formula, symmetry, case, method, remark, result, lab value
antifluorite Rh₂As, -, "substitutional Sn on the As site, 1-in-8 replacement", PET-OMat-S (machine-learned potential), -, ΔE_sub 0.99 eV, -
tantalum molybdenum nitride TaMoN₂, P3̄m1, -, PET-OMat-S (machine-learned potential), -, formation energy per atom -0.72 eV atom⁻¹, -
(112̄0)-oriented NaNCO surface, R3m, 8.6 Å thick film, DFT (PBE), -, EA 1.42 eV, -
calcium magnesium silicide CaMgSi, Pnma, "neutral antisite Mg on the Ca sublattice, 24-site supercell, all Δμ = 0 relative to the elemental phases", DFT (PBEsol), -, ΔEf 1.11 eV, -
Ti4SiPd, P-6m2, "(11-20) surface, 9.0 Å film", DFT (PBE), -, density of states within about 0.2 eV of the Fermi energy 1.529 states/eV per atom, -
Ge₂SnN₄, Pm, -, DFT (PBEsol), -, conduction-band effective mass 0.19 m_e, -
Al₂SiO₅, Cmcm, -, DFT (PBEsol), -, polycrystalline shear modulus in the Voigt-Reuss-Hill approximation 122.4 GPa; isotropic Young's modulus in the Voigt–Reuss–Hill (VRH) scheme 310.2 GPa; polycrystalline Poisson's ratio ν (Hill average) 0.268; longitudinal sound speed in the polycrystalline material 10.32 km/s; transverse elastic wave velocity in the polycrystal 5.812 km/s; Debye temperature ΘD from the average sound velocity 915.9 K, "Al2SiO5 (Pnma): Debye temperature = 809 K (single crystal, from elastic constants, mean sound speed from measured single-crystal elastic constants); Al2SiO5 (Pnnm): transverse speed of sound = 5.65 km/s (Voigt average of Brillouin elastic constants of Vaughan and Weidner); Al2SiO5 (andalusite, Pnnm): longitudinal speed of sound = 9.573 km/s (single crystal, Reuss average of single-crystal stiffnesses, Brillouin scattering); Al2SiO5 (sillimanite, Pnma): shear modulus = 92.86 GPa (single crystal, isotropic average), Young's modulus = 236 GPa (single crystal, isotropic average), Poisson's ratio = 0.271 (single crystal, 298 K, Hill average from single-crystal elastic constants, Brillouin scattering)"
NiSn intermetallic, Pnma, "(010)-oriented surface, 9.5 Å thick film", r2SCAN+rVV10, -, work function φ 4.68 eV, -
ilmenite-type CdSnO₃, -, -, MACE-MPA-0 (machine-learned potential), -, average volume per atom 13.5 Å³ per atom, -
CoCu₂ intermetallic, I4/mmm, "(001)-oriented surface, 11.2 Å thick film", DFT (PBE), -, density of states within about 0.2 eV of the Fermi energy 0.911 states/eV per atom; DOS spin polarization near EF -62.64 %; largest on-site spin moment 1.655 Bohr magnetons, -
indium gallium nitride InGaN₂, R3m, "(112̄0)-oriented surface, 10.2 Å thick film", DFT (PBE), -, nearest-neighbor distance averaged over all atoms 1.981 Å; slab thickness between the outermost nuclei 8.916 Å; separation of the closest pair of atoms 1.877 Å, -
HfZrAl₆ intermetallic, I4mm, -, PET-OMAD-S (machine-learned potential), -, compression modulus 99 GPa, -
TiPtSiGe, Pmn2₁, -, PET-OMAD-S (machine-learned potential), -, formation energy per atom -0.60 eV atom⁻¹, -
Nb₃C₂I, P3̄m1, "neutral B interstitial, simulation box of 24 atoms", DFT (r2SCAN), -, density of states within about 0.4 eV of the Fermi energy 0.391 states/eV per atom, -
NaYO2, R-3m, -, DFT (PBE), -, a-axis lattice constant 3.420 Å; cell parameter along the c axis 16.73 Å; theoretical density 4.230 g cm⁻³; nearest-neighbor distance averaged over all atoms 2.360 Å; separation of the closest pair of atoms 2.297 Å, "a = 3.405, c = 16.601 Å (powder XRD)"
HfGeO4, Cmmm, "neutral O vacancy (next to 1 Ge and 2 Hf), under -0.8% of biaxial strain in the (010) plane (on the ordered crystal's own axes), 24-atom cell", RPBE, -, computed largest gap near EF 1.773 eV; computed E_LUMO − E_HOMO 1.773 eV, -
CdHg2ZnS4, Amm2, -, Stillinger-Weber (force field), -, transverse elastic wave velocity in the polycrystal 2.096 km/s; Debye temperature ΘD from the average sound velocity 243.4 K, -
NiB, Cmcm, "(100) surface, 5.8 Å film", BLYP, doubtful: it includes the strain energy of another functional's geometry, surface energy γ 1.61 J m-2, -
IrRhAl₄ intermetallic, I4/mmm, "neutral Rh vacancy, 24-site supercell, all Δμ = 0 relative to the elemental phases", DFT (LDA), doubtful: it includes the strain energy of another functional's geometry, ΔEf 3.01 eV, -
NbTiN2, P-3m1, "(10-10) surface, 5.0 Å film", DFT (PBEsol), -, surface energy γ 2.00 J m-2, -
TaSnTe4, P2/m, -, revPBE, -, density of states within about 0.2 eV of the Fermi energy 0.420 states/eV per atom, -
(0001)-oriented corundum-type Ga₂O₃ surface, -, 9.0 Å thick film, DFT (PBE), -, VBM depth below vacuum 7.02 eV, -
ZnSnBi₂ intermetallic, R3m, "neutral antisite Sn on the Bi sublattice (next to 1 Sn and 3 Zn), simulation box of 28 atoms", DFT (PBE), -, density of states within about 0.4 eV of the Fermi energy 0.254 states/eV per atom, -
rubidium iron molybdenum oxide RbFeMo₂O₈, P3̄m1, -, PET-OMat-S (machine-learned potential), -, average volume per atom 18.0 Å³ per atom, -